Simulation summary

crystal, symmetry, case, theory, remark, result, experiment
rhombohedral Na2BiNbO6, R3, on the lattice of Na2TaNbO6, DFT-PBEsol, without LO-TO splitting, highest zone-center phonon 826 cm-1, -
GeSn2N4, Pm, -, PET-OMat-S (machine-learned potential), without LO-TO splitting, highest zone-center phonon 796 cm-1, -
trigonal ordered CuCl0.5I0.5, P3m1, -, DFT-PBEsol, without LO-TO splitting, highest zone-center phonon 237 cm-1, -
Ga8P7As, Cm, -, MACE-MPA-0+D3(BJ) (machine-learned potential), -, volume 21 Å³/atom, -
trigonal ordered AlP0.5As0.5, P3m1, +1.5% uniaxial strain along [11-20], DFT (r2SCAN), -, "energy relative to the unstrained cell 1.878 meV/atom; uniaxial stress, positive in tension 1.839 GPa", -
trigonal HfTi2C3, P-3m1, -, DFT-PBE, -, lowest optical phonon at the zone centre (negative if imaginary) 159.7 cm⁻¹, -
Li2Be2CTe, P4mm, -, PBE+D3, doubtful: it includes the strain energy of another functional's geometry, formation energy -0.1 eV/atom, -
α-MgCl2, R-3m, +1.2% biaxial strain in the (0001) plane, PBE+D3(BJ), without LO-TO splitting, highest zone-center phonon 337 cm-1, -
monoclinic YSc4In3N8, Pm, -, revPBE, doubtful: it includes the strain energy of another functional's geometry, formation energy -1.0 eV/atom, -
TaRuIrCo, Pmmm, "+1.6% uniaxial strain along [100], other dimensions held", DFT (r2SCAN), -, mean distance to the nearest neighbour 2.698 Å; shortest distance from Ru to its first shell of neighbours 2.698 Å; longest distance from Ru to its first shell of neighbours 2.716 Å, -
BiScO3, R3c, -, PET-OMat-S (machine-learned potential), -, lowest optical phonon at the zone centre (negative if imaginary) 78.10 cm⁻¹, -
molysite (FeCl3), R-3, -, DFT (LDA), not the ground state, volume 21 Å³/atom, volume = 23.12 Å³/atom (diffraction)
YI3, -, sheet, DFT-PBE, -, electron effective mass 1.36 m_e, -
19H-SiC, -, +1% biaxial strain in the (10-10) plane, DFT (r2SCAN), -, lattice constant c 48.31 Å; density 3.170 g/cm³; mean distance to the nearest neighbour 1.888 Å; shortest distance from C to its first shell of neighbours 1.887 Å; longest distance from C to its first shell of neighbours 1.910 Å; strain normal to the (10-10) plane -0.290 %, "unstrained SiC (α, 19-layer, P3m1): a = 3.073, c = 47.75 Å; unstrained SiC (α, P63mc): density = 3220 kg/m³ (298 K)"
FeSi2, Fm-3m, -, DFT (r2SCAN), doubtful: it includes the strain energy of another functional's geometry, energy relative to the P4/mmm structure 117.7 meV/atom, -
monoclinic B5NP4, Cm, -3% uniaxial strain along [010], DFT-PBEsol, -, lattice constant a 10.21 Å; lattice constant b 2.993 Å; lattice constant c 7.564 Å; density 3.159 g/cm³; mean distance to the nearest neighbour 1.796 Å; shortest distance from P to its first shell of neighbours 1.891 Å, -